DFT results

Q: What does DFT-PBEsol give for hexagonal ReB2 [P6_3/mmc] (pressure: 8 GPa)?
A: The computed band gap is 0.00 eV.

Task: estimate the DFT-PBEsol result for C54 TiSi2 [Fddd] ((010)-plane biaxial strain: -0.8%).
Answer: volume 13.7 Å³/atom
In the lab, unstrained TiSi2 (Fddd) shows a volume of 14.14 Å³/atom (diffraction).

Task: estimate the DFT-PBE result for CrMnB8 [P2/m].
Answer: lattice constant a 4.664 Å, lattice constant b 2.895 Å, lattice constant c 5.413 Å, density 4.394 g/cm³, mean distance to the nearest neighbour 1.785 Å and β of the conventional cell 90.10 °

Q: What does PET-OMat-S (machine-learned potential) give for orthorhombic RhCo11 [Pmm2] (pressure: 20 GPa)?
A: The volume is 9.9 Å³/atom.